Within DFT (LDA), Al1 O6 Sr2 Ti1 (#225) (lattice fixed to that of Sr₂ZrAlO₆) is found to have a density of electronic states g(E) within roughly 0.2 eV on either side of the Fermi level of 0.451 states/eV per atom.
In the lab, CaAg2Ge2 (I4/mmm) shows a volume of 20.49 Å³/atom (diffraction). CaAg2Ge2 (I4/mmm) was studied in PET-MAD-S 1.6 (machine-learned potential), where its volume per atom equals 20 Å3/atom.